Computed values

| crystal | space group | case | theory | remark | result | lab value |
|---|---|---|---|---|---|---|
| Ba<sub>6</sub>Mg<sub>2</sub>In | Fmmm | - | DFT (PBEsol) | without LO-TO splitting | highest optical phonon frequency at Γ 161 cm⁻¹ | - |
| Zr<sub>3</sub>GaN | Cmcm | - | MACE-MPA-0 (machine-learned potential) | without LO-TO splitting | highest optical phonon frequency at Γ 431 cm⁻¹ | - |
| MoPt2Si3 | Pmc21 | V substituting for Mo, 1 in 4 | vdW-DF3-opt1 | - | mean density of states in a window of roughly ±0.4 eV centred on E<sub>F</sub> 0.216 states/eV per atom | - |
| TiNb10 | C2/m | Ta substituting for Nb (site 1 of 5), 1 in 30 | SevenNet-0 (machine-learned potential) | - | substitutional energy -0.1 eV | - |
| LiAgAl2Se4 | I-42m | neutral Al vacancy, 40-atom cell | HISS | - | theoretical max. energy gap near E<sub>F</sub> 2.203 eV; theoretical HOMO-LUMO energy gap ΔE<sub>HL</sub> 0.068 eV; net μ<sub>spin</sub> per cell 3 μ_B; max. atomic spin moment m<sub>s</sub> 0.302 μ_B | - |
| Ga<sub>8</sub>As<sub>5</sub>SeSb<sub>2</sub> | P1 | small pair separation | HSE06 hybrid DFT | doubtful: it includes the strain energy of another functional's geometry | E<sub>int</sub> of the pair (< 0 for attraction) 0.008 eV | - |
| VPt2Pd6 | Fmmm | neutral Pt vacancy, 27-atom cell, from the pure elements | BEEF-vdW | doubtful: it includes the strain energy of another functional's geometry | defect formation energy 0.9 eV | - |
| silver permanganate (010) | P2<sub>1</sub>/c | thickness t = 8.3 Å | HSE12s | doubtful: it includes the strain energy of another functional's geometry | γ<sub>surf</sub> 0.1 J m⁻² | - |
| Y2MnIr4Si3 | P-4m2 | neutral Ir vacancy (site 1 of 3), 30-atom cell, from the pure elements | DFT (PBEsol) | not the ground state | defect formation energy 2.8 eV | - |
| Eu<sub>2</sub>PBr | R-3m | - | r2SCAN meta-GGA | - | volume 29 Å³/atom | volume 30.39 Å³/atom (diffraction) |
| Ba3SrAg4As2Sb2 | Cm | - | MACE-MPA-0 (machine-learned potential) | - | incompressibility 39 GPa | - |
| SnZrS<sub>3</sub> (010) | Pnma | thickness t = 7.4 Å | DFT-LDA | - | electron affinity (EA) 4.6 eV | - |
| Ca<sub>2</sub>PtAu (110) | P4/mmm | thickness t = 7.4 Å | optB88-vdW | doubtful: it includes the strain energy of another functional's geometry | γ<sub>surf</sub> 0.9 J m⁻² | - |
| Mg<sub>2</sub>WRh<sub>3</sub> | P4/mmm | substitutional Zn on the Mg site (Zn<sub>Mg</sub>), 1 in every 8 substituted | vdW-DF3-opt1 | doubtful: it includes the strain energy of another functional's geometry | substitutional energy 0.0 eV | - |
| VMoF6 | R-3 | - | DFT (PBEsol) | - | volume 13 Å³/atom | - |
| Mg<sub>2</sub>IrAl<sub>3</sub> | P6<sub>3</sub>/mmc | neutral Al antisite on the Mg site (Al<sub>Mg</sub>), 36 atoms per supercell | HSE06 hybrid DFT | - | mean density of states in a window of roughly ±0.4 eV centred on E<sub>F</sub> 0.322 states/eV per atom | - |